Computed values

r2SCAN gives WAl4 (Cm, monoclinic) an atomic volume of 16 Å^3/atom.
r2SCAN gives Y2Co3Al9 (C2/c, monoclinic) an atomic volume of 16 Å^3/atom. In the lab, Y2Co3Al9 (Cmcm) shows a volume of 15.83 Å³/atom (diffraction).
r2SCAN gives NaLaPt2O6 (P2_1/m, monoclinic) an atomic volume of 12 Å^3/atom.
r²SCAN+rVV10 predicts that SnO (R3) has an atomic volume of 18 Å^3/atom. Experiment gives SnO (P4/nmm) a volume of 18.13 Å³/atom (296 K, diffraction).
r2SCAN gives Ca2NbO4 (Pbam, orthorhombic) an atomic volume of 13 Å^3/atom.
r2SCAN predicts that ZnBeO2 (I-42d, tetragonal) has an atomic volume of 9 Å^3/atom.
r²SCAN+rVV10 gives NaSnBi3 (R3m, rhombohedral) an atomic volume of 33 Å^3/atom.
r²SCAN+D4 gives Nb2S3I4 (C2, monoclinic) an atomic volume of 37 Å^3/atom.
r²SCAN+rVV10 predicts that Sr7LaSi16 (P6/mmm, hexagonal) has an atomic volume of 22 Å^3/atom.
r²SCAN+U predicts that SrMoO4 (P21/c) has an atomic volume of 16 Å^3/atom. Measurements on SrMoO4 (I41/a) find a volume of 14.64 Å³/atom (298 K, diffraction).
r²SCAN+rVV10 predicts that Ga2GeSbAs (Imm2) has an atomic volume of 25 Å^3/atom.
r2SCAN gives A15 Nb3Ge (Pm-3n, cubic) an atomic volume of 17 Å^3/atom. In the lab, it shows a volume of 17.25 Å³/atom (diffraction).
r2SCAN predicts that Pt5SbSe3 (P2_1, monoclinic) has an atomic volume of 19 Å^3/atom.
r2SCAN predicts that Hg2Ge2AsP3 (C2) has an atomic volume of 23 Å^3/atom.
r²SCAN+rVV10 predicts that HgBe3F6 (Cm) (no spin) has an atomic volume of 17 Å^3/atom.
PBEsol predicts that TiNb2MoB4C2 (R3m, rhombohedral) has an atomic volume of 9 Å^3/atom.